First-principles data

When V₆AlGe (No. 200) is calculated with DFT-r2SCAN, the volume per atom is 13 Å³ per atom. We ran r²SCAN+D4 on Ac₄Ir₂I (No. 166) and found that its volume per atom is 36 Å³ per atom. When Ni₂CuB (No. 62) is calculated with DFT-r2SCAN, the volume per atom is 9 Å³ per atom. When CuGa₃As₂Se₂ (No. 115) is calculated with DFT-HSE06, the volume per atom is 23 Å³ per atom. When TiPtZn₂ (No. 216) is calculated with DFT-r2SCAN, the volume per atom is 15 Å³ per atom. We ran DFT-PBEsol on Ba₂YMn₃O₇ (No. 47) and found that its volume per atom is 13 Å³ per atom. We ran DFT (LDA) on Ba₃CaPd (No. 8) and found that its volume per atom is 40 Å³ per atom. We ran DFT-r2SCAN on AgMnInTe₃ (No. 8) and found that its volume per atom is 33 Å³ per atom. When Ho₄BBr₅ (No. 12) is calculated with r²SCAN+rVV10, the volume per atom is 26 Å³ per atom. We ran r²SCAN+rVV10 on NaAsTe₂ (No. 166) and found that its volume per atom is 28 Å³ per atom. We ran r²SCAN+U on CaMn₂SnO₆ (No. 146) and found that its volume per atom is 12 Å³ per atom. When MnSnF₆ (No. 148) is calculated with r²SCAN+rVV10, the volume per atom is 14 Å³ per atom. Experimentally, MnSnF6 (R-3) has a volume of 14.93 Å³/atom (diffraction). When K₃AlTe₃ (No. 14) is calculated with DFT-HSE06, the volume per atom is 40 Å³ per atom. When Ca₅Ta₄O₁₅ (No. 165) is calculated with DFT-HSE06, the volume per atom is 12 Å³ per atom. We ran PBE0 on Ca₃Al₂O₆ (C3A) (No. 146) and found that its volume per atom is 14 Å³ per atom. Measurements on Ca3Al2O6 (Pm-3m) find a volume of 13.43 Å³/atom (diffraction). When SrCaPt (P21/c) is calculated with DFT-r2SCAN, the volume per atom is 30 Å³ per atom. We ran r²SCAN+U+rVV10 on RbMo₃Br₇ (No. 9) and found that its volume per atom is 31 Å³ per atom. When K₂NaMnO₄ (No. 11) is calculated with r²SCAN+U, the volume per atom is 16 Å³ per atom. When ordered Mg₀.₅Zn₀.₅Ga (No. 123) is calculated with DFT-r2SCAN, the volume per atom is 17 Å³ per atom. We ran r²SCAN+U on Fe₁₃Ti₇O₃₀ (No. 1) and found that its volume per atom is 10 Å³ per atom. We ran DFT-r2SCAN on Rh₂SnSb (No. 26) and found that its volume per atom is 19 Å³ per atom. We ran DFT-r2SCAN on HfGe₂ (hafnium digermanide) (No. 63) and found that its volume per atom is 18 Å³ per atom. In the lab, it shows a volume of 18.03 Å³/atom (diffraction). When GdHfB₄ (No. 191) is calculated with DFT-r2SCAN, the volume per atom is 11 Å³ per atom. We ran DFT-r2SCAN on Mg₂Co₅B₄ (No. 69) and found that its volume per atom is 10 Å³ per atom.